Calculated properties

Formula; Space group; Case; experiment; Functional; Volume [Å³/atom]
N6 O1 P4; Pnnm; -; -; r2SCAN meta-GGA; 13
Bi1 In1 O4; Cmmm; -; -; r2SCAN meta-GGA; 13
Cu1 Rb2 Se4 Ta1; Fddd; -; volume 31.01 Å³/atom (diffraction); r2SCAN meta-GGA; 32
α-Ti3SiC2; -; -; volume 12.06 Å³/atom (diffraction); r2SCAN meta-GGA; 12
Bi1 Mg2 N1; R-3m; -; -; HSE06 hybrid DFT; 18
Mo2 O8 Sc1 Tl1; P-3m1; -; -; r2SCAN+rVV10; 18
Sn3WO6; P-1; no spin; -; r2SCAN meta-GGA; 17
Cd1 Sb2; I4122; -; -; r2SCAN+rVV10; 31
BiGaO3; Pcca; -; -; r2SCAN meta-GGA; 14
Ca2Mg2As2O; C2/m; -; -; r2SCAN meta-GGA; 20
Ca1 Mn1 Sb2; P4/nmm; -; -; r2SCAN meta-GGA; 26
Fe1 Mn3; Immm; -; -; r2SCAN meta-GGA; 13
cubic AlAs; -; -; volume 22.67 Å³/atom (diffraction); r2SCAN meta-GGA; 23
D022 VAl3; -; -; -; r2SCAN meta-GGA; 14
C2 Hf1 Zr2; C2/m; -; -; r2SCAN meta-GGA; 15
O4 Ta1 Ti1; I41md; -; -; r2SCAN+U; 11
Dy2Cr2C3; C2/m; -; -; r2SCAN meta-GGA; 13
Al6 Co1 Cu3; P3m1; -; -; r2SCAN meta-GGA; 14
Cr1 O7 Sb1 Y2; Imma; -; -; r2SCAN meta-GGA; 12
Nb1 Sn1 Ti2; Fm-3m; -; -; r2SCAN meta-GGA; 18
Ni1 Rh2 S4; Fd-3m; -; -; r2SCAN meta-GGA; 16
In2 O4 Zn1; P4122; -; -; r2SCAN meta-GGA; 13
Ag2CuPO4; P1; -; -; HSE06 hybrid DFT; 13
GaAs; I4/mmm; -; GaAs (F-43m): volume 22.59 Å³/atom (diffraction); r2SCAN meta-GGA; 20
Ga1 Mo2 Ni1 O8; P1; -; -; r2SCAN+U; 11
In1 Pd1 Sn2; P4/mmm; -; -; r2SCAN+rVV10; 22
C3 N2 Ti8; C2/m; -; -; r2SCAN meta-GGA; 12
Mg1 Ni3 Si2; Imm2; -; -; r2SCAN meta-GGA; 13
Mg1 S1 Te1 Zn1; P3m1; -; -; r2SCAN+rVV10; 25
Al1 Cu3 In2 Se6; C2; -; -; HSE06 hybrid DFT; 24
Cu2 Ga1 In1 Te4; I-4; -; -; r2SCAN+rVV10; 28
Mg1 N4 Ti3; R-3m; -; -; r2SCAN meta-GGA; 10